Computed values

## Au
PBEsol results
average volume per atom: 17.0 Å³ per atom
measured: volume 16.96 Å³/atom (diffraction)

## Cd₃Hg₃MgTe₇ (R3m, No. 160), +1% biaxial strain in the (0001) plane
PET-OMat-S (machine-learned potential) results
total energy per atom referenced to zero strain: 1.468 meV/atom
average in-plane stress (σxx + σyy)/2 (tensile > 0): 0.647 GPa

## Sn2Ge2SSe3 (Pm), at 3 GPa
rev-vdW-DF2 results
average volume per atom: 23.1 Å³ per atom

## MnMo (Cmmm, No. 65), -0.5% uniaxial strain along [100]
LDA results
near-Fermi-level density of states (DOS, window half-width ≈ 0.2 eV): 1.093 states/eV per atom
Fermi velocity averaged over the Fermi surface: 4.034 10⁵ m/s
near-EF spin polarization: 40.33 %
largest local magnetic moment (spin contribution): 1.356 Bohr magnetons

## CuInSn (I4mm, No. 107)
PET-OMat-S (machine-learned potential) results
elastic tensor component C11: 83.53 GPa
elastic tensor component C12: 39.23 GPa
elastic tensor component C13: 33.03 GPa
elastic tensor component C33: 74.51 GPa
elastic tensor component C44: -4.80 GPa

## Ba₃Hf₂O₉Zr (P3̄m1, No. 164)
PBEsol results
ΔHf: -3.41 eV atom⁻¹

## MgS (P6₃mc, No. 186)
LDA results
hole effective mass (harmonic mean over directions): 0.719 m₀

## CaO₆PbRu₂ (I4̄2m, No. 121)
r2SCAN results
average volume per atom: 12.0 Å³ per atom

## ordered Al₀.₅Ga₀.₅N (R3̄m, No. 166)
revPBE results
computed smallest direct gap: 2.491 eV

## AlAsBN (Pmm2, No. 25), at 4 GPa
LDA results
near-Fermi-level density of states (DOS, window half-width ≈ 0.2 eV): 0.191 states/eV per atom
Fermi velocity averaged over the Fermi surface: 8.496 10⁵ m/s

## O₆Pb₂SnZr (P4mm, No. 99)
GLLB-SC results
hole effective mass (harmonic mean over directions): 0.760 m₀

## In₆N₅P (P3m1, No. 156), +1.6% biaxial strain in the (0001) plane, other dimensions held
r2SCAN results
mean nearest-neighbor separation: 2.213 angstrom
minimum first-shell distance around P: 2.455 angstrom
longest P–X distance (X = first-shell neighbor): 2.603 angstrom

## HfS2 (Fm-3m)
PET-OMat-S (machine-learned potential) results
total energy with respect to the P42/nmc structure: 83.85 meV/atom

## Ir3Co5Si8 (Cm)
MACE-MPA-0 (machine-learned potential) results
remark: without LO-TO splitting
highest Γ-point phonon frequency: 412 1/cm

## ordered WSe₁.₂₅Te₀.₇₅ (P3m1, No. 156), -2.4% biaxial strain in the (0001) plane
PBE0@PBE results
computed smallest direct gap: 2.208 eV

## CuInLi₂ (Fm3̄m, No. 225)
PBE results
computed bandgap energy: 0.00 eV

## SSeW, isolated sheet
GFN1-xTB (tight binding) results
conduction-band effective mass: 0.43 m₀

## AlEu₂Hg (Fm3̄m, No. 225)
PBE results
remark: doubtful
near-Fermi-level density of states (DOS, window half-width ≈ 0.2 eV): 1.613 states/eV per atom
near-EF spin polarization: 57.02 %

## Al₂Ga₃InN₆ (Cm, No. 8), +2% biaxial strain in the (001) plane
PET-OMat-S+D3(BJ) (machine-learned potential) results
average volume per atom: 12.1 Å³ per atom

## MgO₃Si (R32, No. 155), +2.4% uniaxial strain along [1-100]
PBEsol+D3 results
remark: doubtful
hole effective mass (harmonic mean over directions): 2.529 m₀

## Ga2Al2PSb3 (Pm)
MACE-MPA-0+D3(BJ) (machine-learned potential) results
lowest Γ-point phonon frequency excluding acoustic modes (imaginary reported as negative): 52.34 1/cm

## AgScSn (P6̄2m, No. 189)
rSCAN results
near-Fermi-level density of states (DOS, window half-width ≈ 0.2 eV): 0.192 states/eV per atom

## ordered ZnGa₁.₇₅Al₀.₂₅ (Amm2, No. 38)
WC results
near-Fermi-level density of states (DOS, window half-width ≈ 0.4 eV): 0.320 states/eV per atom

## Mo₂Se₇TeW₂ (Pm, No. 6), +2% biaxial strain in the (001) plane, other dimensions held
PET-OMAD-S+D3(BJ) (machine-learned potential) results
total energy per atom referenced to zero strain: 11.24 meV/atom
average in-plane stress (σxx + σyy)/2 (tensile > 0): 4.452 GPa

## orthorhombic BaO₃Ti
PBE results
total energy with respect to the P4mm structure: -2.09 meV/atom

## K2AgTiF6 (Fm-3m)
PBE results
remark: doubtful: the average over energy may be far from the value at the Fermi level itself, and can even change the other way
near-Fermi-level density of states (DOS, window half-width ≈ 0.2 eV): 1.010 states/eV per atom

## CdMg₃O₆Zn₂ (P3m1, No. 156), -0.5% uniaxial strain along [11-20]
PBE results
conduction-band effective mass: 0.28 m₀

## Si₄TiV (F222, No. 22), -2% biaxial strain in the (100) plane
LDA results
near-Fermi-level density of states (DOS, window half-width ≈ 0.2 eV): 0.296 states/eV per atom

## ordered Mg₂Si₀.₅Ge₀.₅ (P4/mmm, No. 123), -1.5% uniaxial strain along [100]
r2SCAN+D3(BJ) results
total energy per atom referenced to zero strain: 1.842 meV/atom
uniaxial stress (tension positive): -1.895 GPa

## AlBaGeH (P3m1, No. 156), -1.5% uniaxial strain along [0001]
CHGNet 0.3.0 (machine-learned potential) results
average volume per atom: 21.8 Å³ per atom
measured: unstrained AlBaGeH (P3m1): volume 21.32 Å³/atom (300 K, diffraction)

## Al₂Ga₃InSb₆ (P31m, No. 157), -1.2% biaxial strain in the (0001) plane
PBEsol results
remark: doubtful: the gap is so narrow that the bands may be crossed or inverted
computed bandgap energy: 0.02 eV

## BiGeSbTe₄, isolated sheet
PBEsol results
remark: doubtful
EA: 4.96 eV